Calculated properties

| crystal | symmetry | functional | shear modulus [GPa] | Young's modulus [GPa] | ν | D_calc [g/cc] | K [GPa] | elastic anisotropy (universal index) | lab value |
|---|---|---|---|---|---|---|---|---|---|
| C16H20Mo6N6O22Zn | P-1 | r2SCAN+rVV10 | 16.5 | 42.6 | 0.29 | 2.94 | 26.9 | 2.6 | - |
| Cr8Fe2NiCuS16 | R3m | r2SCAN | 35.2 | 93.8 | 0.33 | 3.98 | 94.1 | 0.46 | - |
| Sn2BaF10 | C2/c | r2SCAN | 14.8 | 38.8 | 0.31 | 5.05 | 33.2 | 1.9 | - |
| Pd2ZrBaSb2 | P-3m1 | r2SCAN+rVV10 | 21.2 | 58.2 | 0.37 | 7.72 | 72.9 | 14 | - |
| In2Pd4Ca3 | C2/m | r2SCAN | 22.1 | 59.4 | 0.34 | 6.32 | 58.1 | 0.51 | - |
| TlHPO3 | P2_1/c | r2SCAN | 10.7 | 27.4 | 0.28 | 5.15 | 19.5 | 1.5 | - |
| AlF3 | P4/mbm | r2SCAN | 76.3 | 189 | 0.24 | 2.94 | 119 | 0.61 | AlF3 (R-3c): bulk modulus = 53.06 GPa (powder, 295 K, diamond-anvil X-ray diffraction); AlF3 (trigonal, R-3c): density = 3.1 g/cm³ |
| AlMnIr2 | P4/mmm | r2SCAN | 113 | 290 | 0.29 | 14.1 | 231 | 0.80 | - |
| Au3YF12 | R-3c | r2SCAN | 16.6 | 44.9 | 0.35 | 6.19 | 46.6 | 1.6 | - |
| PdNiV | Imm2 | r2SCAN | 79.6 | 211 | 0.33 | 9.37 | 203 | 1.6 | - |
| Fe4BaO7 | P6_3/m | r2SCAN+U | 55.9 | 147 | 0.32 | 4.91 | 133 | 0.08 | - |
| CaTi(PO4)2 | C2/m | r2SCAN | 56.5 | 137 | 0.22 | 3.16 | 70.7 | 0.89 | - |
| Y5Te4Se | I4/mmm | r2SCAN+rVV10 | 29.0 | 76.0 | 0.31 | 6.14 | 65.4 | 2.1 | - |
| sulfuric acid | C2/c | r2SCAN+rVV10 | 12.5 | 30.9 | 0.23 | 2.24 | 17.1 | 2.6 | - |
| AgPt2RhSc4 | R-3m | r2SCAN | 48.2 | 129 | 0.34 | 9.07 | 133 | 0.07 | - |
| La4N2Se3 | C2/m | r2SCAN+rVV10 | 26.3 | 67.3 | 0.28 | 5.96 | 43.1 | 1.7 | - |
| Bi13O20 | I23 | r2SCAN | 32.8 | 82.6 | 0.26 | 9.17 | 57.2 | 0.54 | - |
| Ga4Pd7Y3 | C2/m | r2SCAN | 43.6 | 117 | 0.34 | 8.64 | 124 | 0.57 | - |
| ZnPdHo | P-62m | r2SCAN | 26.8 | 73.7 | 0.38 | 9.77 | 99.8 | 0.33 | - |
| Zn2PdNi | P4/mmm | r2SCAN | 59.1 | 158 | 0.34 | 9.63 | 165 | 2.7 | - |
| GaZn4Ba5 | P4/mmm | r2SCAN | 16.6 | 40.5 | 0.22 | 5.00 | 24.0 | 0.16 | - |
| antiperovskite InTb3N | - | r2SCAN | 69.3 | 167 | 0.20 | 8.95 | 93.4 | 0.02 | - |
| Ca2TiSnSi2O10 | P-1 | r2SCAN | 67.2 | 172 | 0.28 | 4.05 | 119 | 1.6 | - |
| C4H9NaO7 | P-1 | r2SCAN+rVV10 | 7.6 | 20.5 | 0.35 | 1.68 | 19.3 | 3.4 | - |
| C5H6N4 | P-1 | r2SCAN+rVV10 | 8.0 | 20.5 | 0.28 | 1.51 | 14.3 | 5.1 | - |
| Pd4Y5Si6 | Immm | r2SCAN | 68.2 | 171 | 0.26 | 6.11 | 117 | 0.08 | - |
| GaZn2LaGe | P4/nmm | r2SCAN | 46.8 | 118 | 0.26 | 7.02 | 81.3 | 0.03 | - |
| indium tantalate | Pnc2 | r2SCAN | 72.1 | 191 | 0.32 | 8.23 | 181 | 0.29 | InTaO4 (P2/c): bulk modulus = 179 GPa (powder, X-ray diffraction under pressure) |
| MoMg2CaN4 | Pmn2_1 | r2SCAN | 48.5 | 128 | 0.31 | 3.58 | 111 | 0.57 | - |
| Ba3OSeS | P21/m | r2SCAN+rVV10 | 15.5 | 38.4 | 0.24 | 4.43 | 22.2 | 1.6 | - |
| SrTeSe2 | Pm | r2SCAN+rVV10 | 18.6 | 47.0 | 0.27 | 5.10 | 32.0 | 1.3 | - |
| YScO2S | P21/m | r2SCAN | 43.2 | 110 | 0.28 | 3.95 | 65.4 | 2.6 | - |